| formula | space group | case | functional | result | expt. |
|---|---|---|---|---|---|
| ordered RuGe₀.₅Si₀.₅ | #4 | - | PBE | cell parameter a 4.807 Å; b-axis lattice constant 4.817 Å; cell parameter along the c axis 4.826 Å; D_calc 9.003 g cm⁻³; mean distance to the closest neighbouring atom 2.428 Å; lattice parameter β (conventional cell) 91.06 degrees | - |
| Hg2STe | R3m | Sb substituting for Te, 1 in 7 | r2SCAN | cell parameter a 4.403 Å; cell parameter along the c axis 21.89 Å; mean distance between the dopant and its 4 nearest neighbours 2.708 Å; ΔV_atom/V_atom -0.423 % | - |
| Ga₅AlN₅P | #146 | - | PBEsol | cell parameter a 5.682 Å; cell parameter along the c axis 16.02 Å | - |
| Al2AsSb | R3m | - | PBEsol | cell parameter a 4.188 Å; cell parameter along the c axis 20.57 Å; D_calc 3.996 g cm⁻³; mean distance to the closest neighbouring atom 2.518 Å; average distance from As to its 4 nearest neighbors 2.512 Å | - |
| InGaPSb | R3m | - | PBEsol | cell parameter a 4.214 Å; cell parameter along the c axis 21.12 Å; D_calc 5.174 g cm⁻³; mean distance to the closest neighbouring atom 2.552 Å; shortest interatomic distance 2.512 Å | - |
| CoNiSi4 | R-3m | Al substituting for Si (next to 4 Ni), 12.5% Al | PBE | cell parameter a 3.819 Å; cell parameter along the c axis 37.61 Å; mean distance between the dopant and its 4 nearest neighbours 2.377 Å; ΔV_atom/V_atom 1.478 % | - |
| Sn₃PtS₈ | #166 | - | PBEsol | cell parameter a 7.307 Å; cell parameter along the c axis 17.54 Å; D_calc 4.961 g cm⁻³; mean distance to the closest neighbouring atom 2.462 Å; average distance from S to its 3 nearest neighbors 2.523 Å | - |
| GeSi4C | P3m1 | As substituting for Ge, 1 in 4 | r2SCAN | cell parameter a 3.622 Å; cell parameter along the c axis 9.070 Å; average distance from the impurity site to its closest neighbour 2.022 Å; ΔV_atom/V_atom -0.215 % | - |
| ordered Ga₀.₇₅Al₀.₂₅N | #6 | N-site O (site 3 of 4), site fraction 1/16 | PBE | cell parameter a 5.230 Å; b-axis lattice constant 3.209 Å; cell parameter along the c axis 5.555 Å; mean distance between the dopant and its 4 nearest neighbours 2.040 Å; ΔV_atom/V_atom 1.465 % | - |
| Mg4SnSiO8 | F-43m | Cd substituting for Mg, 1 in 8 | r2SCAN | cell parameter a 8.430 Å; mean distance between the dopant and its 6 nearest neighbours 2.244 Å; ΔV_atom/V_atom 3.308 % | - |
| MgSi | P-1 | Pb substituting for Mg (site 2 of 3), 1 in 18 | PBEsol | cell parameter a 4.337 Å; b-axis lattice constant 6.352 Å; cell parameter along the c axis 8.902 Å; mean distance between the dopant and its 6 nearest neighbours 3.001 Å; ΔV_atom/V_atom 2.022 % | - |
| NbTaCo6 | P4/mmm | - | PBEsol | cell parameter a 3.592 Å; cell parameter along the c axis 7.195 Å; D_calc 11.22 g cm⁻³; mean distance to the closest neighbouring atom 2.539 Å; average distance from Nb to its 12 nearest neighbors 2.539 Å | - |
| ordered In₀.₅Ga₀.₅Sb | #5 | Sb-site Se (site 1 of 6), doped with 8.33% selenium | PBEsol | cell parameter a 14.13 Å; b-axis lattice constant 6.311 Å; cell parameter along the c axis 8.906 Å; mean distance between the dopant and its 4 nearest neighbours 2.693 Å; ΔV_atom/V_atom -0.123 % | - |
| ordered In₀.₅Ga₀.₂₅Al₀.₂₅As | #160 | - | PBEsol | cell parameter a 4.161 Å; cell parameter along the c axis 40.80 Å | - |
| ordered W₀.₅Mo₀.₅S₂ | #187 | S-site As (next to 3 W), site fraction 1/16 | PBE+D3(BJ) | cell parameter a 3.167 Å; cell parameter along the c axis 11.94 Å; mean distance between the dopant and its 3 nearest neighbours 2.533 Å; ΔV_atom/V_atom -0.262 % | - |
| V₅B₂Si T2 phase | - | - | r2SCAN | cell parameter a 5.758 Å; cell parameter along the c axis 10.71 Å | a = 5.81, c = 10.79 Å (T2, X-ray powder diffraction) |
| ordered Sn₀.₅Ge₀.₅O₂ | - | 2D form | PBEsol | cell parameter a 3.039 Å; b-axis lattice constant 5.269 Å; mean distance to the closest neighbouring atom 1.963 Å; distance between the outermost atomic planes 1.996 Å; average distance from O to its 3 nearest neighbors 2.017 Å | - |
| Ga₃P₂Sb | #156 | P-site As (site 4 of 4), site fraction 1/12 | PBE | cell parameter a 4.059 Å; cell parameter along the c axis 20.13 Å; mean distance between the dopant and its 4 nearest neighbours 2.514 Å; ΔV_atom/V_atom 0.692 % | - |
| tetragonal WSi2 | I4/mmm | under -1.2% of biaxial strain in the (001) plane | PBEsol | cell parameter a 3.165 Å; cell parameter along the c axis 7.853 Å | unstrained WSi2 (C11, tetragonal, I4/mmm): a = 3.211, c = 7.829 Å |
| Hf4Se3S5 | Cm | - | PBE+D3(BJ) | cell parameter a 12.63 Å; b-axis lattice constant 7.298 Å; cell parameter along the c axis 5.932 Å; D_calc 6.748 g cm⁻³; mean distance to the closest neighbouring atom 2.566 Å; lattice parameter β (conventional cell) 90.42 degrees | - |
| SiGe | R-3m | Al substituting for Si, under -1% of biaxial strain in the (0001) plane ({111} on the underlying cubic axes), 25% Al | PBEsol | cell parameter a 3.893 Å; cell parameter along the c axis 19.83 Å; mean distance between the dopant and its 4 nearest neighbours 2.482 Å; ΔV_atom/V_atom 3.142 % | - |
| GaBAs₂ | #115 | - | PBE | cell parameter a 3.696 Å; cell parameter along the c axis 5.443 Å | - |
| wurtzite GaAs | - | - | PBEsol | cell parameter a 3.990 Å; cell parameter along the c axis 6.575 Å | a = 3.989, c = 6.564 Å (powder) |
| ordered Ti₀.₅Hf₀.₅S₂ | #22 | - | PBE | cell parameter a 7.008 Å; b-axis lattice constant 7.017 Å; cell parameter along the c axis 10.88 Å; D_calc 4.404 g cm⁻³; mean distance to the closest neighbouring atom 2.448 Å; average distance from Hf to its 6 nearest neighbors 2.507 Å | - |
| Ba2GeSi | Amm2 | - | PBEsol | cell parameter a 4.168 Å; b-axis lattice constant 4.984 Å; cell parameter along the c axis 11.98 Å | - |
| Cu₂Al₃ | #164 | biaxially strained by +1.6% in the (0001) plane | PBE | cell parameter a 4.209 Å; cell parameter along the c axis 5.002 Å | unstrained Cu2Al3 (τ3, P-3m1): a = 4.106, c = 5.094 Å |
| Si₂CGe | #31 | - | PBEsol | cell parameter a 3.378 Å; b-axis lattice constant 7.176 Å; cell parameter along the c axis 4.876 Å; D_calc 3.956 g cm⁻³; mean distance to the closest neighbouring atom 2.020 Å; shortest interatomic distance 1.912 Å | - |
| CoPtSi₂ | #26 | Pt-site Au, doped with 25% gold | r2SCAN | cell parameter a 3.423 Å; b-axis lattice constant 5.902 Å; cell parameter along the c axis 5.286 Å; mean distance between the dopant and its 10 nearest neighbours 2.668 Å; ΔV_atom/V_atom 1.165 % | - |
| ordered CaHf₀.₇₅Zr₀.₂₅S₃ | #6 | - | PBEsol | cell parameter a 8.207 Å; b-axis lattice constant 3.679 Å; cell parameter along the c axis 13.78 Å | - |
| ZrC | #186 | Zr-site Ga (site 1 of 3), site fraction 1/18 | r2SCAN | cell parameter a 3.624 Å; cell parameter along the c axis 17.11 Å; mean distance between the dopant and its 4 nearest neighbours 2.133 Å; ΔV_atom/V_atom -1.143 % | - |
| Ta₄MnS₈ | #194 | - | PBE | cell parameter a 6.684 Å; cell parameter along the c axis 12.46 Å | - |
| ordered W₀.₅Mo₀.₅Te₂ | #164 | - | rev-vdW-DF2 | cell parameter a 3.535 Å; cell parameter along the c axis 28.18 Å | - |